Formula & Space group & Case & Theory & Result & observed \\
\hline
chalcopyrite magnesium silicon nitride & - & +3% uniaxial strain along [110], other dimensions held & HSE06@PBE & computed bandgap energy 4.77 eV & unstrained MgSiN2 (wurtzite-type superstructure, orthorhombic, Pna21): band gap 5.6 eV (powder, X-ray absorption and emission spectroscopy) \\
AlWMoNi & F$\bar{4}$3m, No. 216 & - & PW91 & electronic DOS in a window of about ±0.2 eV centered on the Fermi energy 0.849 states/eV per atom; average electron speed at the Fermi level 3.041 10⁵ m/s & - \\
SbGaPAs & Pmm2, No. 25 & - & PET-MAD-S 1.6 (machine-learned potential) & lowest Γ-point phonon frequency excluding acoustic modes (imaginary reported as negative) 51.47 cm-1 & - \\
PdNi & P$\bar{6}$m2, No. 187 & - & PBEsol & longitudinal wave speed c$_{L}$ in a polycrystal 5.209 km/s; polycrystalline shear wave velocity 2.448 km/s; Debye temperature from elastic constants 351.1 K & - \\
hcp potassium & P6$_{3}$/mmc, No. 194 & - & PBEsol & lowest Γ-point phonon frequency excluding acoustic modes (imaginary reported as negative) 33.24 cm-1 & - \\
LaRu2Si2 & I4/mmm & - & PET-OMat-S (machine-learned potential) & lowest Γ-point phonon frequency excluding acoustic modes (imaginary reported as negative) 117.0 cm-1 & - \\
ordered W$_{0.5}$Mo$_{0.5}$O$_{3}$ & Fm$\bar{3}$m, No. 225 & +1.2% biaxial strain in the (001) plane & PET-OMAD-S (machine-learned potential) & atomic volume 14.0 A^3/atom & - \\
calcite-type manganese carbonate & - & spins alternating (10-10) planes & PBE & net magnetic moment μ 0.00 μ_B/atom & - \\
orthorhombic barium chloride & - & - & HSE06@PBE & computed E$_{g}$ (direct) 6.361 eV & - \\
ordered PbHf$_{0.5}$Zr$_{0.5}$O$_{3}$ & P4/mmm, No. 123 & - & r2SCAN & atomic volume 14.3 A^3/atom & - \\
TiGe & F$\bar{4}$3m, No. 216 & - & PBE & theoretical density 3.998 g/cm3; average distance from each atom to its closest neighbor 2.533 Å; a-axis length 5.850 Å; avg. NN distance at the Ti site (4 neighbors) 2.533 Å & TiGe (orthorhombic, Pmm2): density 5.86 g/cm³ \\
B$_{3}$AlN$_{4}$ & P3m1, No. 156 & - & HSE06 & computed bandgap energy 4.87 eV & - \\